Calculations on orthorhombic perovskite BaO3Pb (started as C2/m) with MACE-MPA-0 (machine-learned potential) yield a ΔE (vs. Imma phase) of 0.00 meV per atom.
Calculations on MoNbS3Se (space group P3m1) (+1% uniaxial strain along [1-100], other dimensions held) with PBE+D3(BJ) yield a ⟨d_NN⟩ of 2.455 Å, a d_min(Se–first shell) of 2.535 Å and a longest Se–X distance (X = first-shell neighbor) of 2.542 Å.
Calculations on LaLuAl2O6 (space group I-42m) with PBEsol yield a ρ of 7.453 g/cm^3, a ⟨d_NN⟩ of 1.987 Å, an a of 5.243 Å, a unit cell dimension c of 7.519 Å and an avg. NN distance at the Lu site (4 neighbors) of 2.283 Å.
With PBE+D3(BJ), we obtain for Pt4S3Se4Te (space group Cm) a heat of formation of -0.27 eV/atom.
With PBEsol, we obtain for Au4V (space group I4/m) a volume per atom of 16.6 A^3/atom.
With HSE06@PBE, we obtain for SnGeSiN4 (space group Pm) (+1% uniaxial strain along [100]) a calculated band gap E_g of 2.99 eV.
With GFN1-xTB (tight binding), we obtain for Ti4S5Se3 (space group P3m1) (P3m1 order with 10% unlike pairs) (remark: doubtful: it relaxed to a cell whose proportions differ from the given one's by over 8%) a volume per atom of 17.8 A^3/atom.
Calculations on CoTe (space group P6_3/mmc) with PBE yield an electronic density of states near the Fermi level (within about 0.2 eV) of 0.906 states/eV per atom and an average band velocity magnitude at E_F of 3.337 10⁵ m/s.
Calculations on AuCuNa2O4 (space group Amm2) with PBEsol yield a volume per atom of 14.1 A^3/atom.
With PET-OMat-S (machine-learned potential), we obtain for Co2Pd5Pt (space group P4/mmm) a C44 of 93.74 GPa, a ν (Hill average) of 0.314, a longitudinal wave velocity of the polycrystalline aggregate of 4.498 km s⁻¹, a polycrystalline shear wave velocity of 2.341 km s⁻¹ and a Θ_D (elastic) of 320.4 K.
Calculations on Li2MoO6Zr (space group R3) with PBE yield an a of 5.223 Å, a unit cell dimension c of 14.03 Å, a ρ of 4.465 g/cm^3, a ⟨d_NN⟩ of 1.946 Å, a d_min(Li–first shell) of 2.011 Å and a longest Li–X distance (X = first-shell neighbor) of 2.169 Å.
Calculations on Sr2CdWO6 (space group Imm2) with r²SCAN yield a ΔE (vs. I4/m phase) of 51.97 meV per atom.
Calculations on hexagonal CdTe (space group P6_3mc) with PBEsol yield a volume per atom of 33.9 A^3/atom. Experiment gives CdTe (F-43m) a volume of 34.01 Å³/atom (diffraction).
With LDA, we obtain for Bi2S3Sb2Te3 (space group R3m) a heat of formation of -0.28 eV/atom.
Calculations on Re2Cr (space group P-3m1) (-2.4% biaxial strain in the (10-10) plane) with PBE yield an electronic density of states near the Fermi level (within about 0.2 eV) of 1.148 states/eV per atom, an elastic strain energy of 28.53 meV per atom and an average in-plane normal stress (+ tensile, − compressive) of -13.65 GPa.
With PBEsol, we obtain for In2GaN3 (space group I4/mmm) (on the lattice of Sc2GaN3) a compression modulus of 272 GPa.
Calculations on BaNbO2P (space group P4/mmm) with PBEsol yield a compression modulus of 133 GPa.
Calculations on SSe3W2 (space group P2/m) with optB88-vdW yield a volume per atom of 20.8 A^3/atom.
With PET-OMat-S+D3(BJ) (machine-learned potential), we obtain for HgClI (space group P-4m2) (remark: without LO-TO splitting) a highest Γ-point phonon frequency of 208 cm⁻¹.
Calculations on MnCr2TiO6 (space group R3) with PBEsol yield a volume per atom of 9.9 A^3/atom.
Calculations on CTeTiZn (space group R3m) with SevenNet-l3i5 (machine-learned potential) yield a lowest optical-branch frequency at the BZ center (negative for an imaginary mode) of 78.27 cm⁻¹.
Calculations on NiW (space group P4/mmm) (+0.8% biaxial strain in the (001) plane) with PBEsol yield an electronic density of states near the Fermi level (within about 0.2 eV) of 0.871 states/eV per atom, an average band velocity magnitude at E_F of 4.239 10⁵ m/s, an elastic strain energy of 2.026 meV per atom and an average in-plane normal stress (+ tensile, − compressive) of 3.336 GPa.
Calculations on PbSnSSe (space group Pmm2) (-1.5% biaxial strain in the (001) plane) with PBE yield a longest S–X distance (X = first-shell neighbor) of 3.404 Å and a strain perpendicular to the (001) plane of 1.373 %.
With PBE, we obtain for B2Ir3Lu (space group P6/mmm) a calculated band gap E_g of 0.00 eV.